DFT results

[mTASK] Mg2Ta2O7 in C2/m, #12: calculated direct band gap = 5.561 eV
[SCAN0] LiScAuGa in F-43m, #216: calculated direct band gap = 2.316 eV
[HSE06] In4GaAs5 in Imm2, -3% uniaxial strain along [100]: calculated direct band gap = 0.404 eV [measured: Ga0.2In0.8As (alloy, F-43m): band gap = 0.51 eV (film, 300 K, direct, epitaxial single crystal on (100) GaAs, n = 1e17 to 1e18 cm-3, electroreflectance)]
[TASK] Pb3GeO6 in R-3: calculated direct band gap = 1.573 eV
[HISS] AgPS in Pnma, at 1.5 GPa: calculated direct band gap = 1.448 eV
[HSE06] KBe2BO3F2 in R32, #155, (10-10) in-plane biaxial strain of -2.25%: calculated direct band gap = 8.271 eV [measured: unstrained KBe2BO3F2 (R32): optical gap = 9.7 eV (7 K, lowest)]
[r²SCAN+D3(BJ)] F in I4/m, #87, at 2 GPa (remark: doubtful): calculated direct band gap = 3.982 eV
[HSE12+SOC] MgSnZn2Te4 in I-4, on the lattice of CdSnZn2Te4: calculated direct band gap = 1.917 eV
[HSE06] ferroelectric orthorhombic HfO2, +1.2% shear deformation between [100] and [010]: calculated direct band gap = 6.251 eV [measured: unstrained HfO2 (phase not stated): smallest direct gap = 5.9 eV]
[SCAN] Ga2AlBAs4 in P3m1, #156: calculated direct band gap = 0.185 eV
[HSE06] Na4BaAs2 in R-3m, #166: calculated direct band gap = 1.225 eV
[HSE06] ZrSnS2Se2 in Pm, #6: calculated direct band gap = 1.080 eV
[HSE06] ordered Mg0.25Zn0.75S in P-4m2, #115: calculated direct band gap = 3.588 eV [measured: Mg0.25Zn0.75S (alloy, P63mc): band gap = 3.95 eV (film, 300 K, optical transmission)]
[PBEsol] CdZn2Se3 in P3m1, #156: calculated direct band gap = 0.740 eV
[B3LYP] GaAl2P3 in Cmc21, #36: calculated direct band gap = 3.092 eV
[optB88-vdW] CdMgZnSSe2 in Cc, #9: calculated direct band gap = 1.501 eV
[HSE06] SrPtO3 in Imma, #74, (100) in-plane biaxial strain of -2%: calculated direct band gap = 1.325 eV, ΔE vs. the undeformed cell = 11.30 meV/atom, mean biaxial stress (tension positive) = -7.558 GPa
[evGW@r²SCAN] Al2O3 in R-3, #148: calculated direct band gap = 9.695 eV [measured: Al2O3 (α (sapphire), R-3c): band gap = 8.8 eV]
[HSE06] Hf3GeO8 in Pmmm, #47: calculated direct band gap = 3.332 eV
[GW (G0W0 from PBEsol)] Sn2Pb2S2TeSe in Pm, #6, uniaxial [100] strain of +2.4%, laterally clamped: calculated direct band gap = 1.349 eV
[M06-2X] KAlSbH in R3m, #160: calculated direct band gap = 4.523 eV
[M06-SX] AlGa2SbO7 in Cm: calculated direct band gap = 4.186 eV
[HSE06] LuGa2AlO6 in R-3, #148: calculated direct band gap = 5.244 eV
[HSEsol] Al3As2Sb in I-4m2, #119, at 6 GPa: calculated direct band gap = 1.841 eV
[HSE06] AgAlS2 in P3m1: calculated direct band gap = 2.943 eV [measured: AgAlS2 (I-42d): band gap = 3.13 eV (single crystal, room-temperature gap)]
[HSE06] NaLuS2 in R-3m, #166, (0001) in-plane biaxial strain of +3%: calculated direct band gap = 4.315 eV
[HSE06] BeAg2SnSe4 in I-4: calculated direct band gap = 1.436 eV
[PBEsol] HfTi2Fe3Al6 in Imm2, #44, at the lattice parameters of HfTi2Ru3Al6: calculated direct band gap = 0.511 eV
[DD-PBE0+SOC] HSbS2 in C2/m, +2.4% biaxial strain in the (010) plane, other dimensions held: calculated direct band gap = 2.281 eV
[DD-r²SCANH] ZnN6 in P21/c, #14, [010] axis strained uniaxially by -0.75%: calculated direct band gap = 7.008 eV
[HSE06] cristobalite-type AlPO4 in I-4, #82: calculated direct band gap = 7.527 eV, ΔE relative to Cmcm = -104.9 meV/atom
[mBEEF] GaScInN3 in Imm2, #44: calculated direct band gap = 1.795 eV